- PbSn4Se5 (I4/mmm, tetragonal), (001) in-plane biaxial strain of +0.8%: LAK volume per atom 30.9 Å³/atom
- NiGa4 (I4/mmm, tetragonal): PBEsol volume per atom 16.7 Å³/atom
- cuprite copper(I) oxide: PBEsol+D3(BJ) volume per atom 12.3 Å³/atom [experiment: volume = 12.97 Å³/atom (diffraction)]
- Li2TaNbO6 (R3, rhombohedral): SevenNet-0 (machine-learned potential) volume per atom 11.0 Å³/atom